DFT results

crystal, symmetry, theory, remark, result, experiment
tetragonal LiMn2F5, I41/amd, r2SCAN+U, -, max. atomic moment 4.24 μ_B; magnetization 0.00 T; energetic preference for ferromagnetism over the lowest-lying alternative ordering -11.2 meV per magnetic atom, -
trigonal U9C3P2S4, P-3m1, r²SCAN, the magnetic order is undecided, max. atomic moment 2.23 μ_B; magnetization 0.41 T; magnitude of the spin polarisation P at the Fermi energy 18 %; energetic preference for ferromagnetism over the lowest-lying alternative ordering -6 meV per magnetic atom, -
orthorhombic CaZrCoSi, Pmc21, r²SCAN, -, max. atomic moment 1.27 μ_B; magnetization 0.00 T; magnitude of the spin polarisation P at the Fermi energy 0.0 %; energetic preference for ferromagnetism over the lowest-lying alternative ordering -26 meV per magnetic atom, -
hexagonal Cr2VO7, P63, r2SCAN+U, the magnetic order is undecided, max. atomic moment 2.28 μ_B; magnetization 0.00 T; energetic preference for ferromagnetism over the lowest-lying alternative ordering -2 meV per magnetic atom, -
tetragonal YZrFe4Si4, P4/mmm, r²SCAN, -, max. atomic moment 2.58 μ_B; magnetization 0.79 T; magnitude of the spin polarisation P at the Fermi energy 26 %; energetic preference for ferromagnetism over the lowest-lying alternative ordering 11 meV per magnetic atom, -
trigonal Cu6NiS7, P3m1, r²SCAN, -, max. atomic moment 1.04 μ_B; energetic preference for ferromagnetism over the lowest-lying alternative ordering -12 meV per magnetic atom, -
tetragonal UIrPN, P4/nmm, r²SCAN, -, max. atomic moment 1.39 μ_B; magnetization 0.00 T; magnitude of the spin polarisation P at the Fermi energy 0.0 %; energetic preference for ferromagnetism over the lowest-lying alternative ordering -58 meV per magnetic atom, -
tetragonal Li2SrIr2O7, I4/mmm, r²SCAN, the magnetic order is undecided, max. atomic moment 0.78 μ_B; magnetization 0.35 T; magnitude of the spin polarisation P at the Fermi energy 75 %; energetic preference for ferromagnetism over the lowest-lying alternative ordering 3 meV per magnetic atom, -
orthorhombic NdCrO3, Pnma, PBE, 4f moments left out, max. atomic moment 2.25 μ_B; magnetization 0.00 T; energetic preference for ferromagnetism over the lowest-lying alternative ordering -71 meV per magnetic atom, "ordered moment 2.55 μB (for Cr, 4.2 K)"
tetragonal LaTiRuO6, P42/m, r²SCAN, -, max. atomic moment 1.41 μ_B; magnetization 0.00 T; energetic preference for ferromagnetism over the lowest-lying alternative ordering -129 meV per magnetic atom, -
monoclinic Li2FeF4, C2/m, r2SCAN+U, the magnetic order is undecided, max. atomic moment 3.42 μ_B; magnetization 0.62 T; energetic preference for ferromagnetism over the lowest-lying alternative ordering -0.2 meV per magnetic atom, -
KMn4AsSe3, Amm2, HSE06, -, max. atomic moment 4.28 μ_B; magnetization 0.00 T; energetic preference for ferromagnetism over the lowest-lying alternative ordering -291 meV per magnetic atom, -
orthorhombic Fe3N, C2221, r²SCAN, -, max. atomic moment 2.55 μ_B; magnetization 0.00 T; magnitude of the spin polarisation P at the Fermi energy 0.0 %; energetic preference for ferromagnetism over the lowest-lying alternative ordering -28 meV per magnetic atom, "Fe3N (P6322): ordered moment 2.2 μB (powder, for Fe, 4.2 K, time-of-flight neutron diffraction); Fe3N (ε, P6322): saturation magnetisation 1.407 T (298 K)"
CsFeTiO4, P321, r2SCAN+U, -, max. atomic moment 3.66 μ_B; magnetization 0.00 T; energetic preference for ferromagnetism over the lowest-lying alternative ordering -293 meV per magnetic atom, -
monoclinic GdCdAlTiO6, P21, r2SCAN+U, -, max. atomic moment 6.86 μ_B; magnetization 0.00 T; energetic preference for ferromagnetism over the lowest-lying alternative ordering -1 meV per magnetic atom, -
rhombohedral Na2EuScO4, R-3m, r²SCAN, the magnetic order is undecided, max. atomic moment 5.94 μ_B; magnetization 0.67 T; energetic preference for ferromagnetism over the lowest-lying alternative ordering 0.0 meV per magnetic atom, -